{"compound": "PbI2", "space_group": "Pnma", "measured": "PbI2 (R-3m): volume 41.84 Å³/atom (diffraction)", "method": "PBEsol", "atomic volume [Å3/atom]": 37.1}
{"compound": "CaCdH2O2F2", "space_group": "Pm, No. 6", "method": "HSE06", "calculated smallest valence-to-conduction band gap at the same k-point [eV]": 5.057}
{"compound": "Ti2CN4", "space_group": "P-3m1, No. 164", "method": "r2SCAN", "atomic volume [Å3/atom]": 10.5}
{"compound": "Cd2HfO4", "space_group": "C2/m", "method": "LDA", "ΔE_f [eV/atom]": -2.34}
{"compound": "GaBrCl2", "space_group": "P1", "system": "on the lattice of InBrCl2", "method": "rVV10", "calculated smallest valence-to-conduction band gap at the same k-point [eV]": 2.135}
{"compound": "KAgZnSeS", "space_group": "P-1", "method": "WC", "hole effective mass (harmonic mean over directions) [m_e]": 0.556}
{"compound": "Al7As6Sb", "space_group": "R3m", "method": "r2SCAN", "hole effective mass (harmonic mean over directions) [m_e]": 0.303}
{"compound": "RuIn3", "space_group": "P4_2/mnm, No. 136", "system": "ε_[110] = +2.4%, uniaxial", "method": "PBEsol", "frequency of the lowest Γ-point optical mode (negative values denote imaginary frequencies) [1/cm]": 49.80}
{"compound": "CaMg2NBi", "space_group": "P4/mmm", "method": "PET-OMAD-S (machine-learned potential)", "remark": "doubtful: the cell and its end members may not have kept one structure", "formation energy referenced to the Pm-3m phases of Ca3NBi and Mg3NBi [meV per atom]": 10.79}
{"compound": "AgNCS", "space_group": "P21/m", "measured": "AgNCS (C2/c): volume 18.00 Å³/atom (293 K, diffraction)", "method": "LDA", "remark": "doubtful: it relaxed to a cell whose proportions differ from the given one's by over 8%", "atomic volume [Å3/atom]": 17.2}
{"compound": "ZrTa2Rh9", "space_group": "P-3m1, No. 164", "system": "ε_[11-20] = -1%, uniaxial", "method": "PET-OMat-S (machine-learned potential)", "atomic volume [Å3/atom]": 14.9}
{"compound": "CsGeSbCl6", "space_group": "P312", "system": "on the lattice of CsGeSbBr6", "method": "r2SCAN", "frequency of the lowest Γ-point optical mode (negative values denote imaginary frequencies) [1/cm]": -142.9, "mean clamped-ion dielectric constant": 2.890, "long-wavelength refractive index n_∞ averaged over polarisation directions": 1.700, "birefringence (n_e − n_o)": -0.252}
{"compound": "CdMn2NAs", "space_group": "Cmcm, No. 63", "method": "PBEsol", "atomic volume [Å3/atom]": 13.6}
{"compound": "Al2WO6", "space_group": "P-31m, No. 162", "system": "-3.6% (0001) biaxial strain", "method": "r2SCAN+D3(BJ)-ATM", "static relative permittivity": 20.0}
{"compound": "NaAgGa2S2Te2", "space_group": "C2", "system": "on the lattice of NaAgAl2S2Te2", "method": "DD-RSH-CAM", "calculated band gap [eV]": 2.61}
{"compound": "Al2SbBi", "space_group": "I-42d, No. 122", "method": "r2SCAN", "remark": "without LO-TO splitting", "top zone-centre optical mode [1/cm]": 332}
{"compound": "La2Br4ICl", "space_group": "Amm2", "system": "+1.2% shear strain between [010] and [100]", "method": "r2SCAN", "remark": "without LO-TO splitting", "top zone-centre optical mode [1/cm]": 214}
{"compound": "Ag2Zn", "space_group": "I4/mmm, No. 139", "system": "+2.4% (100) biaxial strain", "method": "M11-L", "calculated band gap [eV]": 0.00}
{"compound": "ZrV2S2Se4", "space_group": "C2, No. 5", "method": "HSE06", "magnetic moment per atom [μB/atom]": 0.23}
{"compound": "BaPBiO6", "space_group": "P312, No. 149", "method": "PBEsol+U", "calculated smallest valence-to-conduction band gap at the same k-point [eV]": 1.533}
{"compound": "zinc blende gallium antimonide", "space_group": "F-43m, No. 216", "system": "+1.2% (111) biaxial strain", "measured": "unstrained GaSb (F-43m): band gap 0.8 eV (80 K, optical absorption edge)", "method": "sX-LDA", "calculated band gap [eV]": 0.20}
{"compound": "Lu2HfO5", "space_group": "C2/c, No. 15", "system": "at the lattice parameters of Lu2TiO5", "method": "HSE06", "⟨d_NN⟩ [Å]": 2.046, "average of the 6 shortest interatomic distances from the Hf site [Å]": 2.048}
{"compound": "La2PdIrIn4", "space_group": "Amm2, No. 38", "method": "SCAN", "remark": "doubtful: it includes the strain energy of another functional's geometry", "ΔE_f [eV/atom]": -0.77}
{"compound": "In2Al5P4As3", "space_group": "R3m, No. 160", "method": "r2SCAN", "ΔE_f [eV/atom]": -0.57}